When carbon dioxide (space group Pbcn) (-2.25% biaxial strain in (100), no Poisson relaxation) is calculated with PET-MAD-S 1.6+D3(BJ) (machine-learned potential) (remark: without LO-TO splitting), the highest-frequency Γ mode without LO–TO splitting is 2326 cm-1. Measurements on CO2 (alpha-CO2 (cubic), Pa-3) find a highest zone-centre phonon of 2344 cm⁻¹ (film, 65 K, infrared transmission spectroscopy).
We ran WC on LaScP2 (space group R-3m) and found that its near-Fermi-level density of states (DOS, window half-width ≈ 0.2 eV) is 0.145 states/eV per atom.